* ZrS<sub>3</sub> in Cmcm, No. 63, +1% [001] uniaxial strain: r2SCAN+D3(BJ) average electron effective mass 0.81 m_e
* Sn<sub>4</sub>CuAu<sub>2</sub> in R-3m, No. 166: r2SCAN+SOC enthalpy of formation -0.06 eV atom⁻¹
* Bi<sub>2</sub>O<sub>2</sub>Se in I4/mmm, No. 139, [001], [100] shear strain component = +1.5%: LAK average electron effective mass 0.20 m_e; vs experiment: unstrained Bi2O2Se (tetragonal anti-ThCr2Si2 type, I4/mmm): electron mass 0.17 m_e (single crystal, in the basal plane, Shubnikov-de Haas)
* Pt<sub>4</sub>Mg<sub>2</sub>B in Cmmm, No. 65, 9 GPa: LDA D(E) averaged from about 0.2 eV below to about 0.2 eV above E<sub>F</sub> 0.292 states/eV per atom
* HfZrCo4 in F-43m: SevenNet-l3i5 (machine-learned potential) polycrystalline longitudinal sound velocity 4.993 km s⁻¹, transverse acoustic velocity v<sub>T</sub> in polycrystalline form 2.247 km s⁻¹, Θ<sub>D</sub> (elastic) 315.7 K
* Mg2Zn3S4Se in I-4m2: PBEsol average electron effective mass 0.19 m_e
* Co<sub>2</sub>RuV in P4/mmm, No. 123: PBEsol enthalpy of formation -0.17 eV atom⁻¹
* Pt<sub>4</sub>K<sub>2</sub>SeS<sub>5</sub> in Cm, No. 8, using the Rb<sub>2</sub>Pt<sub>4</sub>SeS<sub>5</sub> cell parameters: GW (G0W0@HSE06) calculated E<sub>g</sub> (direct) 2.551 eV
* GaCuAgY in F-43m, No. 216: PBEsol enthalpy of formation -0.32 eV atom⁻¹
* Pt<sub>7</sub>V in Fm-3m, No. 225: PET-OMat-S (machine-learned potential) bulk elastic modulus 236 GPa
* ZnPb4S4Se in P1: N12 (remark: doubtful) average electron effective mass 0.27 m_e
* Ga<sub>2</sub>Au<sub>2</sub>Co in P3m1, No. 156: r2SCAN (remark: doubtful) volume 16.9 Å³ per atom